Computed values

We ran PBEsol on Zn₂CaP₂(112̄0) (P3̄m1) (4.0 Å thin film) and found that its calculated VBM–CBM gap is 1.66 eV.

We ran r2SCAN on a (100) film of WMoSi4 (about 9 Å thick ({110} on the underlying tetragonal axes), with V for the outermost Mo) and found that its calculated VBM–CBM gap is 0.00 eV.

When LiAuI4 (P21/c) is calculated with HSE06@PBE, the calculated VBM–CBM gap is 0.95 eV.

We ran PBE on Mo₃WN₄(112̄0) (P6̄m2) (7.1 Å thin film) and found that its calculated VBM–CBM gap is 0.00 eV.

We ran HSE06 on VGdO₄ (I4₁/amd) and found that its calculated VBM–CBM gap is 4.37 eV.

When WN (P6₃mc) is calculated with optB86b-vdW, the calculated VBM–CBM gap is 0.00 eV.

When a two-dimensional (2D) nanosheet of TiZrSeO₅ is calculated with HSEsol, the calculated VBM–CBM gap is 1.75 eV.

We ran r2SCAN on a film with its surfaces parallel to the (110) planes of CsCl (thickness t ≈ 8 Å) and found that its calculated VBM–CBM gap is 5.23 eV.

When TiZrSr₂O₆ (Pmm2) is calculated with r2SCAN, the calculated VBM–CBM gap is 2.92 eV.

We ran HSE06@PBE on AlInSe₃ (R3c) and found that its calculated VBM–CBM gap is 0.99 eV.

We ran HSE06@PBE on a two-dimensional (2D) nanosheet of 1T-SnSe₂ (3-layer slab) and found that its calculated VBM–CBM gap is 1.23 eV. As measured, bulk SnSe2 (1T layered hexagonal (trigonal), P-3m1) has a band gap of 1.0 eV (optical absorption).

When CoMnBe₂(110) (Fm3̄m) (5.6 Å thin film) is calculated with PBE, the calculated VBM–CBM gap is 0.00 eV.

When HgCdTe₂(112̄0) (R3m) (9.2 Å thin film) is calculated with HSE06, the calculated VBM–CBM gap is 1.65 eV.

We ran rSCAN on BN (P6̄m2) and found that its calculated VBM–CBM gap is 4.85 eV. Experiment gives it an optical gap of 6.04 eV (deep-UV cryogenic micro-photoluminescence of the exciton).

When Al₂InAs₃(100) (I4̄m2) (6.2 Å thin film) is calculated with PBEsol, the calculated VBM–CBM gap is 0.17 eV.

We ran vdW-DF2 on a two-dimensional (2D) nanosheet of SbGaSe₂Te (Cm) (1 layer thick) and found that its calculated VBM–CBM gap is 0.51 eV.

We ran HSE06@PBE on Hg₂Mg₂SeS₃ (Fmm2) and found that its calculated VBM–CBM gap is 1.88 eV.

When the (11-20) surface of Zn2SeTe (R3m) (4.1 Å film) is calculated with HSE06@PBE, the calculated VBM–CBM gap is 3.29 eV. As measured, bulk ZnSe0.5Te0.5 (alloy, F-43m) has a band gap of 2.12 eV.

When Al₆Ag (R3̄) is calculated with LDA, the calculated VBM–CBM gap is 0.00 eV.

We ran rev-vdW-DF2 on NbAs (I4₁md) and found that its calculated VBM–CBM gap is 0.00 eV. Experiment gives NbAs (I41md) a band gap of 0 eV (metallic, no gap).

When a two-dimensional (2D) nanosheet of SnZrN₂Cl₂ (C2/m) (2-layer slab) is calculated with HSE06@PBE, the calculated VBM–CBM gap is 2.58 eV.

When the (001) surface of moganite (SiO2) (C2/c) (10.3 Å film) is calculated with LDA, the calculated VBM–CBM gap is 2.55 eV. Experimentally, bulk SiO2 (amorphous, fused silica) has a band gap of 9.0 eV (298 K).

We ran PBE+D3 on the (100) surface of Ge3Si2C (Imm2) (3.6 Å film) and found that its calculated VBM–CBM gap is 0.24 eV.

When the (110) surface of Si3C2Ge (C2221) (9.1 Å film) is calculated with HSE06@PBE, the calculated VBM–CBM gap is 0.95 eV.

We ran HSE06@PBE on β-Ga₂Se₃(010) (5.8 Å thin film) and found that its calculated VBM–CBM gap is 2.26 eV. As measured, bulk Ga2Se3 (β, Cc) has a band gap of 2.04 eV (77 K, indirect, electroabsorption).

We ran revPBE on PtK₂Si₂(112̄0) (P3̄m1) (11.5 Å thin film) (remark: doubtful: the gap is so narrow that the bands may be crossed or inverted) and found that its calculated VBM–CBM gap is 0.04 eV.

When PdPtCo₂(110) (Pmmm) (6.5 Å thin film) is calculated with PBEsol, the calculated VBM–CBM gap is 0.00 eV.

We ran LDA on GaIn₂As₃(100) (I4̄m2) (6.2 Å thin film) (remark: doubtful: the gap is so narrow that the bands may be crossed or inverted) and found that its calculated VBM–CBM gap is 0.13 eV.

We ran rVV10 on the (110) surface of TaNbRu2 (P4/mmm) (6.4 Å film) and found that its calculated VBM–CBM gap is 0.00 eV.

We ran PBE on AlB3N4 (P-43m) and found that its calculated VBM–CBM gap is 3.64 eV.

We ran PBE on β-SbO2 (C2/c) and found that its calculated VBM–CBM gap is 2.30 eV. Experimentally, SbO2 (Pna21) has a band gap of 3.26 eV (powder, UV-vis absorption at room temperature).

We ran HSE06@PBE on a film with its surfaces parallel to the (100) planes of GaInO₃ (thickness ≈ 13 Å, indices referred to the ordered cell) and found that its calculated VBM–CBM gap is 3.41 eV.